Computed values

Task: estimate the AM05 result for the gallium aluminum indium arsenide Ga2AlIn2As5 (No. 160).
Answer: volume 25 Å³/atom

Q: What does MACE-MPA-0 (machine-learned potential) give for the Mn-Fe-Ru compound MnFe2Ru (No. 139)?
A: The volume is 12 Å³/atom.

Q: What does PET-OMAD-S (machine-learned potential) give for the scandium tantalum oxide ScTaO4 (No. 14)?
A: The volume is 12 Å³/atom.

Task: estimate the vdW-DF3-opt1 result for ordered ZrSe0.75S0.25 (No. 107).
Answer: volume 19 Å³/atom

Task: estimate the r²SCAN result for the lanthanum titanium tin carbide LaTi2SnC (No. 123).
Answer: volume 20 Å³/atom

Q: What does CHGNet 0.3.0 (machine-learned potential) give for FeSi-type RuSi (P213) (+1.5% uniaxial strain along [001])?
A: The volume is 13 Å³/atom.

Q: What does LDA give for SO2 (No. 41)?
A: The volume is 15 Å³/atom.
Experiment gives it a volume of 18.45 Å³/atom (143 K, diffraction).

Q: What does GGA-PBEsol give for Cs2Rb3AgO2Te (Pmm2)?
A: The volume is 35 Å³/atom.